Calculated properties

According to TPSS, WO3 (space group P21/c) (remark: doubtful) has an average volume per atom of 14.3 Å³ per atom. Measurements on WO3 (P4/nmm) find a volume of 13.83 Å³/atom (diffraction).

At the r2SCAN level, ordered Hf0.5Zr0.5Si0.5Ge0.5 (space group Pm) (+1% (001) biaxial strain) shows a longest Zr bond length in the first coordination shell of 3.064 Å and a strain perpendicular to the (001) plane of -0.888 %.

At the rev-vdW-DF2 level, 2H-chromium diselenide (+2% (0001) biaxial strain) shows a lowest optical phonon frequency at Γ (imaginary shown as negative) of 21.53 cm-1.

According to r2SCAN, YScPb (space group I4/mmm) (-0.75% biaxial strain in the (001) plane) has a near-Fermi-level density of states (DOS, window half-width ≈ 0.2 eV) of 1.178 states/eV per atom, an energy relative to the unstrained structure of 1.346 meV per atom and an average in-plane stress (σ_xx + σ_yy)/2 (tensile > 0) of -1.095 GPa.

According to AM05, BP (space group P63/mmc) (remark: doubtful: it includes the strain energy of another functional's geometry) has a formation energy of 0.03 eV per atom. When BP (F-43m) is measured, the formation enthalpy is -115.5 kJ/mol (298 K, fluorine combustion calorimetry).

At the HSE06@PBE level, ordered Sn0.5Si0.5C (space group P3m1) (under uniaxial strain of -2% in the [0001] direction) shows a computed direct band gap of 2.914 eV.

According to PBEsol, Na2SeO3 (sodium selenite) (space group P321) (ε_biax = +2.25% in the (0001) plane, all other strains zero) has an avg. NN distance r_NN of 1.968 Å, a d_min(Na–first shell) of 2.411 Å and a longest Na bond length in the first coordination shell of 2.536 Å.

According to r2SCAN, ordered Zn2Ge0.5Si0.5O4 (space group I-4) (+2% axial strain along [110] at fixed cross-section) has an energy relative to the unstrained structure of 2.897 meV per atom and a tension-positive uniaxial stress of 4.014 GPa.